Task: estimate the r²SCAN result for the point defect W(Cr) in tetragonal Hf₂TiCrN₄ in I4̄m2 (1 of 4 replaced).
Answer: lattice constant a 4.421 Å, lattice constant c 8.727 Å, mean distance from the doped site to its 6 nearest neighbours 2.240 Å and change in volume per atom 0.286 %

Task: estimate the r²SCAN result for the point defect Sc(Hf) in orthorhombic HfPtSi in Pnma (1 of 8 replaced).
Answer: lattice constant a 6.567 Å, lattice constant b 3.892 Å, lattice constant c 7.526 Å, mean distance from the doped site to its 15 nearest neighbours 3.037 Å and change in volume per atom 0.195 %

Q: What does r²SCAN give for the point defect Co(Ir) in L12 VIr₃ (1 of 24 replaced)?
A: The lattice constant a is 3.799 Å, the mean distance from the doped site to its 12 nearest neighbours is 2.653 Å and the change in volume per atom is -0.833 %.

Q: What does r²SCAN give for monoclinic InAlN₂ in Pm?
A: The lattice constant a is 7.864 Å, the lattice constant b is 3.297 Å, the lattice constant c is 7.930 Å and the β of the conventional cell is 93.56 °.

Task: estimate the r²SCAN result for the point defect Si(Ge) in tetragonal BaMgAgGe₂ in I4̄m2 (1 of 10 replaced).
Answer: lattice constant a 4.582 Å, lattice constant c 11.20 Å, mean distance from the doped site to its 5 nearest neighbours 2.663 Å and change in volume per atom -0.451 %

Task: estimate the r²SCAN result for Be substituting for Sn in Cu2ZnSnS4 in I-4 (1 in 4).
Answer: lattice constant a 5.349 Å, lattice constant c 10.70 Å, mean distance from the doped site to its 4 nearest neighbours 2.145 Å and change in volume per atom -3.494 %

Task: estimate the r²SCAN result for the point defect Ni(Fe) in trigonal Sr₃Fe₃Si₂SbO₁₄ in P321 (1 of 6 replaced) (remark: not the ground state).
Answer: lattice constant a 8.318 Å, lattice constant c 5.151 Å, mean distance from the doped site to its 4 nearest neighbours 1.848 Å and change in volume per atom -0.422 %

Q: What does r²SCAN give for trigonal AgZn₇Ga₄ in P3̄m1?
A: The lattice constant a is 2.835 Å and the lattice constant c is 26.88 Å.

Q: What does r²SCAN give for orthorhombic Mg₃Ag₂Ga₉ in Immm?
A: The lattice constant a is 4.327 Å, the lattice constant b is 9.623 Å and the lattice constant c is 12.12 Å.

In the lab, Pd2In3 (P-3m1) shows a = 4.52, c = 5.49 Å (D5_13).
Q: What does r²SCAN give for trigonal Pd₂In₃ in P3̄m1?
A: The lattice constant a is 4.548 Å and the lattice constant c is 5.574 Å.

Q: What does r²SCAN give for CdAuIn in F-43m?
A: The lattice constant a is 6.529 Å, the density is 10.12 g/cm³, the mean distance to the nearest neighbour is 2.827 Å and the mean distance from In to its 4 nearest neighbours is 2.827 Å.

Task: estimate the r²SCAN result for triclinic PtSi₃P₂ in P1.
Answer: lattice constant a 8.398 Å, lattice constant b 9.198 Å and lattice constant c 9.583 Å

Q: What does r²SCAN give for orthorhombic Ti₆NbBi in Amm2?
A: The lattice constant a is 4.537 Å, the lattice constant b is 6.730 Å and the lattice constant c is 9.474 Å.

Q: What does r²SCAN give for the point defect Si(Ge) (site 2 of 3) in orthorhombic Sr₂Pd₃InGe₄ in C222 (1 of 12 replaced)?
A: The lattice constant a is 6.168 Å, the lattice constant b is 6.195 Å, the lattice constant c is 10.77 Å, the mean distance from the doped site to its 4 nearest neighbours is 2.455 Å and the change in volume per atom is -0.550 %.

As measured, YbZnSn (P63mc) has a = 4.647, c = 7.477 Å (X-ray diffraction).
Q: What does r²SCAN give for hexagonal YbZnSn in P6₃mc?
A: The lattice constant a is 4.625 Å, the lattice constant c is 7.371 Å, the density is 8.688 g/cm³, the mean distance to the nearest neighbour is 2.833 Å and the shortest distance between two atoms is 2.747 Å.

Q: What does r²SCAN give for Ti substituting for V in VS in P-6m2 (1 in 18)?
A: The lattice constant a is 3.151 Å, the lattice constant c is 3.077 Å, the mean distance from the doped site to its 6 nearest neighbours is 2.407 Å and the change in volume per atom is 0.754 %.